HSE06 gives ordered YTiGe<sub>0.5</sub>Si<sub>0.5</sub> (P4mm) a calculated band gap E<sub>g</sub> of 0.00 eV.
r²SCAN+D3(BJ) gives C2H3AgClN (P21/m) (at 3 GPa) a calculated band gap E<sub>g</sub> of 3.25 eV.
r²SCAN+SOC predicts that AuRbCsF<sub>6</sub> (Cm) (under biaxial strain of +2% in the (010) plane) (remark: doubtful: the average over energy may be far from the value at the Fermi level itself, and can even change the other way) has an average DOS within approximately ±0.2 eV of the Fermi level of 0.603 states/eV per atom.
r2SCAN predicts that AuNi<sub>2</sub>W (P4/mmm) (with the lattice vectors of WNi<sub>2</sub>Cu) has a calculated band gap E<sub>g</sub> of 0.00 eV.
SevenNet-l3i5 (machine-learned potential) predicts that scandium monogermanide (ScGe) (Pnma) has an enthalpy of formation of -0.81 eV per atom.
r²SCAN+D3(BJ) predicts that HfSeTe (P3m1) (uniaxially strained by +2.4% along [11-20]) has a calculated band gap E<sub>g</sub> of 0.00 eV.
When CuAu (P4/mmm) is measured, the volume is 14.39 Å³/atom (diffraction). EAM (force field) gives CuAu (C2/m) an average volume per atom of 14.4 Å3/atom.
PBEsol predicts that Y2LaCu (P4mm) has an enthalpy of formation of -0.04 eV per atom.
PBEsol gives NiMoFe<sub>2</sub>Ta<sub>2</sub> (C2/m) a B<sub>0</sub> of 254 GPa.
HSE06+D3 gives oxygen (O) (Cmcm) an average volume per atom of 12.4 Å3/atom.
rVV10 gives HfSn3Se8 (P-3m1) an enthalpy of formation of -0.51 eV per atom.
PBEsol predicts that BaCsCO<sub>3</sub>F (P-6m2) (remark: doubtful) has a directional harmonic mean hole mass ⟨1/m<sub>h</sub>*⟩⁻¹ of 4.654 m₀.
LDA predicts that Al<sub>2</sub>PdAg (Fm-3m) has an average DOS within approximately ±0.2 eV of the Fermi level of 0.199 states/eV per atom.
HSE06 predicts that Hf2WSn3 (R-3m) has a B<sub>0</sub> of 134 GPa.
HISS gives CoNi3Si8 (Pm-3m) a calculated band gap E<sub>g</sub> of 0.00 eV.
r2SCAN gives Ru<sub>9</sub>Mo<sub>2</sub>Nb (P-3m1) an average volume per atom of 14.2 Å3/atom.